First-principles data

PBEsol run on NaHF2 (R-3m) finished: volume per atom = 11.9 Å^3/atom [expt.: volume 11.98 Å³/atom (diffraction)]
PET-OMat-S (machine-learned potential) run on B1 rubidium chloride finished: volume per atom = 37.6 Å^3/atom [expt.: volume 35.60 Å³/atom (diffraction)]
SevenNet-l3i5 (machine-learned potential) run on body-centered cubic platinum finished: volume per atom = 15.9 Å^3/atom [expt.: Pt (Fm-3m): volume 15.08 Å³/atom (diffraction)]
rev-vdW-DF2 run on CrBr3 (R-3), -1% biaxial strain in the (0001) plane finished: strain along the (0001) plane normal = 0.489 %
r2SCAN+rVV10 run on NbW2Mo3 (Cmm2), +3% equibiaxial strain in (010) finished: DOS within ~0.2 eV of E_F = 0.488 states/eV per atom
LDA run on MnCo2 (P-3m1) finished: DOS within ~0.2 eV of E_F = 1.563 states/eV per atom, average band velocity magnitude at E_F = 2.837 10⁵ m/s
MACE-MPA-0 (machine-learned potential) run on Fe3CoPd4Ni4 (Pmm2) finished: volume per atom = 12.9 Å^3/atom
PBE0@PBE run on GeSi2O6 (C222), -1% [001] uniaxial strain finished: calculated E_g^dir = 7.047 eV
PBE run on CsCl-type nickel monoaluminide (remark: without LO-TO splitting) finished: highest Γ-point phonon frequency = 290 cm⁻¹
PBEsol run on ordered Sn0.5Ge0.5 (R-3m) finished: ΔH_f = 0.11 eV atom⁻¹
MACE-MPA-0 (machine-learned potential) run on moly disulfide, ultrathin sheet finished: frequency of the lowest Γ-point optical mode (negative values denote imaginary frequencies) = 253.8 cm⁻¹
PET-MAD-S 1.6 (machine-learned potential) run on CuIn (Pm-3m) finished: ΔH_f = 0.12 eV atom⁻¹